r2SCAN meta-GGA predicts that tetragonal GeSb2Te4 (GST124) (space group I-4m2) has a lattice constant a of 6.079 Å, a lattice constant c of 12.04 Å, a density of 6.169 g/cm³ and a mean distance to the nearest neighbour of 3.008 Å. As measured, GeSb2Te4 (stable, layered, R-3m) has a density of 6.467 g/cm³ (calculated from lattice parameters).

r²SCAN+rVV10 gives tetragonal BaPbSn2O6 (space group P4/mmm) (+1.6% axial strain in the [110] direction) a volume of 13.8 Å³ per atom.

r2SCAN meta-GGA gives orthorhombic LaTaO4 (lanthanum tantalate) (space group Cmc21) (shear strain of +4.5% between the [100] and [010] directions) (remark: doubtful: two programs disagree under PBEsol) a hole mass (harmonic mean over directions) of 2.720 m_e.

DFT-LDA gives tetragonal Sr2HfNbO6 (space group P4/mmm) (+2.25% axial strain in the [110] direction) a mean transverse strain of -0.411 %.

DFT (PBE) predicts that Al3NSb2 (space group P3m1) (-3.6% biaxial strain in the (0001) plane) has a strain normal to the (0001) plane of 2.525 %.

rev-vdW-DF2 gives monoclinic ZrCl4 (zirconium tetrachloride) (space group P2/c) (remark: doubtful) a mean electron effective mass of 2.78 electron masses.

PBE+U predicts that orthorhombic NaLuVO4 (space group Pbcm) has a formation energy of -2.98 eV per atom.

r2SCAN meta-GGA gives rhombohedral WRe3S4Te4 (space group R3m) a formation energy of -0.48 eV per atom.

DFT (PBE) gives inverse spinel cadmium stannate (space group Imma) a formation energy of -1.32 eV per atom.

PET-MAD-S 1.6 (machine-learned potential) gives hexagonal HfC (hafnium carbide) (space group P63mc) a volume of 14.8 Å³ per atom.

DFT (PBE) predicts that monoclinic HfZr2O6 (space group C2) has a mean distance from the Zr site to its 4 nearest neighbours of 1.969 Å.

GLLB-SC predicts that 3R-MoSSe (space group R3m) (-1% equibiaxial strain in (0001)) has a hole mass (harmonic mean over directions) of 0.869 m_e.

r2SCAN meta-GGA gives cubic SiSn (space group Pm-3m) a density of states within about 0.2 eV of the Fermi level of 0.524 states/eV per atom and a mean Fermi velocity of 14.44 10⁵ m/s.

HSEsol gives enargite-type copper selenophosphate (+1% biaxial strain in (100), no Poisson relaxation) a calculated smallest direct gap of 1.009 eV. In the lab, unstrained Cu3PSe4 (Pmn21) shows a band gap of 1.35 eV (optical band gap).

r2SCAN meta-GGA predicts that a sheet of Sn2BiNbO6 (+3.2% biaxial strain in its plane) (remark: doubtful) has an energy relative to the unstrained cell of 19.72 meV/atom.

DFT (PBEsol) predicts that hexagonal SrZrSe3 (strontium zirconium selenide) (space group P63/mmc) (under 0.5 GPa pressure) (remark: doubtful) has a density of states within about 0.2 eV of the Fermi level of 0.282 states/eV per atom.

r2SCAN meta-GGA gives hexagonal TiF (titanium monofluoride) (space group P63mc) (under 10 GPa pressure) a density of states within about 0.2 eV of the Fermi level of 0.260 states/eV per atom, a spin polarisation near the Fermi level of -38.82 % and a largest spin moment on one atom of 0.643 μB.

DFT (PBEsol) gives cubic Y2Mn2O7 (space group Fd-3m) a hole mass (harmonic mean over directions) of 1.991 m_e, a shear modulus (Hill average) of 114.5 GPa, a Young's modulus (Hill average) of 290.8 GPa, an elastic constant C11 of 355.9 GPa, an elastic constant C12 of 137.5 GPa and an elastic constant C44 of 118.2 GPa.

MACE-MPA-0 (machine-learned potential) predicts that hexagonal SrZrRu6Si4 (space group P6/mmm) (under 8 GPa pressure) has a volume of 15.6 Å³ per atom.

SevenNet-0 (machine-learned potential) gives MgGeO3 (space group Cm) (remark: without LO-TO splitting) a highest zone-center phonon frequency of 769 cm⁻¹. Experimentally, MgGeO3 (R-3) has a highest zone-centre phonon of 719 cm⁻¹ (powder, 293 K, Raman spectroscopy).

DFT (PBE) predicts that PbFe2SnO6 (space group R3) (+6.75% shear strain between [1-100] and [11-20]) has a mean distance to the nearest neighbour of 2.014 Å, a shortest distance from Pb to its first shell of neighbours of 2.434 Å and a longest distance from Pb to its first shell of neighbours of 2.654 Å.

SevenNet-0 (machine-learned potential) gives orthorhombic In2GaAs3 (space group Imm2) a lowest optical phonon at the zone centre (negative if imaginary) of 58.53 cm⁻¹.

DFT (PBEsol) predicts that orthorhombic Ge2N2O (space group Cmc21) (+1% equibiaxial strain in (001)) has a lattice constant a of 9.439 Å, a lattice constant b of 5.843 Å, a lattice constant c of 5.118 Å, a density of 4.454 g/cm³, a mean distance to the nearest neighbour of 1.794 Å and a shortest distance from O to its first shell of neighbours of 1.771 Å. In the lab, Ge2N2O (Cmc21) shows a = 9.312, b = 5.755, c = 5.105 Å (time-of-flight neutron diffraction, on the paper's own axes).

rev-vdW-DF2 predicts that tetragonal K2CdF2I2 (space group P4/mmm) has a volume of 30.5 Å³ per atom.